DFT results

cubic K$_{2}$SiF$_{6}$
functional: HSE06@PBE
calculated largest energy gap near the Fermi level: 9.935 eV
calculated energy gap between occupied and unoccupied states: 9.935 eV
measured: optical gap = 9.6 eV (powder, 7.3 K, exciton peak in synchrotron VUV luminescence excitation spectrum)

LaAuO$_{2}$ (space group R$\bar{3}$m)
functional: RPBE
calculated largest energy gap near the Fermi level: 2.630 eV
calculated energy gap between occupied and unoccupied states: 2.630 eV